Computed values

[DFT-r2SCAN] triclinic SrMg₂As₂O₈ [P-1] (remark: without LO-TO splitting): highest zone-center phonon = 902 cm-1
[DFT-r2SCAN] cryolite-type trisodium hexahydroaluminate (remark: without LO-TO splitting): highest zone-center phonon = 1590 cm-1 [measured: highest zone-centre phonon = 1556 cm⁻¹ (Raman)]